wurtzite GaN (space group P63mc), (10-10) surface, 8.3 Å film / vdW-DF2 / E_vac − E_CBM: 4.30 eV; vs lab value: electron affinity = 4.06 eV ((10-10) face, scanning tunnelling spectroscopy in vacuum)
WSSe (space group R3m) / PBE+D3(BJ) / cell volume per atom: 18.5 Å³ per atom
CoPtAuCu (space group Pmm2), (110) slab, 6.7 Å film / DFT-PBEsol / maximum site-projected spin moment: 1.979 μ_B
InI (indium(I) iodide), ultrathin sheet / vdW-DF-cx / ionization potential (IP): 4.99 eV
Sb4S3Te3 (space group Cm), sheet, 1 layer / MACE-MPA-0+D3(BJ) (machine-learned potential) / cleavage energy Ecl: 0.46 J m⁻²
FePd2Pt (space group Fmmm) / EAM (force field) / bulk modulus K: 228 GPa
layered LiTiO2 (space group R-3m), Cl substituting for O, 1 in 14 / DFT (LDA) / density of electronic states g(E) within roughly 0.4 eV on either side of the Fermi level: 0.380 states/eV per atom
calcite-type InBO3 (space group R-3c), neutral O vacancy, 40-atom cell, from the pure elements / DFT-r2SCAN / E_form: 5.91 eV
SnZnSeTe (space group R3m), (11-20) slab, 8.1 Å film / DFT-PBE / calculated bandgap: 1.17 eV
SiTe2 (space group I-42d), (110) surface, 15.5 Å film / DFT-PBE / ionization potential (IP): 5.40 eV
ZrSnS2Se2 (space group Pm), neutral Se vacancy (VSe) (next to 2 Sn and 1 Zr), 24-atom cell, from the pure elements / PET-OMat-S (machine-learned potential) (remark: doubtful: it includes the strain energy of another functional's geometry) / E_form: 0.76 eV
PbHgS2 (space group R3m), (11-20) slab, 8.2 Å film / DFT-r2SCAN / average distance from each atom to its closest neighbor: 2.554 angstrom / separation of the film's two opposite outermost atomic planes: 6.512 angstrom / closest atom–atom distance: 2.403 angstrom
zirconium carbosulfide MAX phase, neutral H interstitial (H_i), 32-atom cell / DFT-r2SCAN / density of electronic states g(E) within roughly 0.4 eV on either side of the Fermi level: 0.235 states/eV per atom
Al5P2As3 (space group Cm) / DFT-r2SCAN (remark: doubtful: it includes the strain energy of another functional's geometry) / ΔEf: -0.67 eV per atom
Hf2Zr3N5 (space group Immm), (010) slab, 4.5 Å film / PET-OMat-S (machine-learned potential) / surface energy σ: 1.21 J m⁻²
ε-iron monosilicide, (001) slab, 4.4 Å film / DFT-PBE (remark: doubtful) / electron work function: 4.73 eV
Mg5ZnO6 (space group C2/m) / DFT-PBE / ΔEf: -2.49 eV per atom
RbScO2 (space group R-3m), (11-20) surface, 4.8 Å film / DFT (LDA) / ionization potential (IP): 3.72 eV
SnGeSi8C10 (space group C222) / DFT-PBE / mean bond length at the Ge site for 4-fold coordination: 1.979 angstrom
CuNiTe2, (10-10)-cut slab, about 7 Å thick / DFT-PBEsol / electron work function: 4.69 eV
B2Te5 (space group I4/m), (100) surface, 8.0 Å film / PET-OMAD-S (machine-learned potential) / surface energy σ: 0.23 J m⁻²
tetragonal tungsten disilicide, (110) slab, 11.3 Å film / DFT-PBEsol / surface energy σ: 2.55 J m⁻²
Hf3ZrSe2S2Te4 (space group Cm) / DFT (LDA) / density of electronic states g(E) within roughly 0.4 eV on either side of the Fermi level: 0.227 states/eV per atom
LaSi2TaO8 (space group I-4m2) / DFT-PBE (remark: doubtful) / direction-averaged hole mass mh (harmonic mean): 1.349 mₑ